Cu2AgGe (Pm) / DFT-r2SCAN / volume per atom 14.2 Å³ per atom
ordered In0.5Ga0.5S0.25Se0.75 (P3m1), at 0.5 GPa / r2SCAN+D3(BJ) / volume per atom 25.7 Å³ per atom
wurtzite Si0.5Ge0.5, -1.5% uniaxial deformation along [1-100] / GFN1-xTB (tight binding) / volume per atom 23.0 Å³ per atom
SnTiS4 (I-4), -3% uniaxial deformation along [001] / DFT-PBEsol / volume per atom 25.1 Å³ per atom
zirconium diselenide (ZrSe2) (I4_1/amd) / DFT (LDA) / volume per atom 24.7 Å³ per atom
Ti2Sr2Sb2OF2 (I4/mmm), +1.5% biaxial strain parallel to (001) / DFT-PBE / volume per atom 20.3 Å³ per atom
ordered Ga0.5In0.5N (C2/m) / PET-OMAD-S (machine-learned potential) / volume per atom 11.3 Å³ per atom
ordered Mn2Ga0.5Al0.5B2 (C2/m), +0.5% biaxial strain parallel to (010) / CHGNet 0.3.0 (machine-learned potential) / volume per atom 9.5 Å³ per atom
RuPbGeTaO6 (F-43m) / WC / volume per atom 12.4 Å³ per atom
ordered W0.5Mo0.5SSe (P-6m2), -0.75% uniaxial deformation along [1-100] / PET-MAD-S 1.6+D3(BJ) (machine-learned potential) / volume per atom 19.1 Å³ per atom
Al3Ga2InP6 (Cm), +1.6% uniaxial deformation along [001] / SevenNet-l3i5 (machine-learned potential) / volume per atom 21.8 Å³ per atom
chalcopyrite copper indium diselenide (I-42d), at 4 GPa / DFT-PBEsol / volume per atom 22.8 Å³ per atom; vs lab value: CuInSe2 (I-42d) at ambient pressure: volume 24.24 Å³/atom (diffraction)
ordered Cd0.5Zn0.5Se0.5Te0.5 (Ima2) / SevenNet-0 (machine-learned potential) / volume per atom 29.7 Å³ per atom
ordered HgSe0.25Te0.75 (P-4m2) / DFT-PBEsol / volume per atom 33.2 Å³ per atom
WNb (P3m1) / DFT-PBEsol / volume per atom 17.0 Å³ per atom
ordered W0.5Mo0.5O3 (Cmm2), -3% uniaxial deformation along [001] / DFT-PBE / volume per atom 14.4 Å³ per atom
ordered Cd0.25Mg0.75O (P-4m2) / DFT-r2SCAN (remark: doubtful) / volume per atom 12.9 Å³ per atom
KNbO3 (Pm-3m), -1% biaxial strain in the (001) plane / CHGNet 0.3.0 (machine-learned potential) / volume per atom 13.2 Å³ per atom; vs lab value: unstrained KNbO3 (P4mm): volume 12.98 Å³/atom (diffraction)
Pd4Co2Si3 (Amm2), spins ferromagnetic / DFT-PBEsol / volume per atom 12.8 Å³ per atom
BiSbSeTe2 (Cm) / r2SCAN+D3(BJ) / volume per atom 32.0 Å³ per atom
ordered Ba0.5Sr0.5TiO3 (Pm), +1.6% biaxial strain parallel to (100) / rigid-ion Morse (force field) / volume per atom 12.6 Å³ per atom
ScBN2 (R-3m) / DFT (LDA) / volume per atom 8.1 Å³ per atom
In2AlGaAs4 (P3m1), at 6 GPa / DFT-PBE / volume per atom 24.3 Å³ per atom
In2Al2P3As (R3m) / SevenNet-0 (machine-learned potential) / volume per atom 24.2 Å³ per atom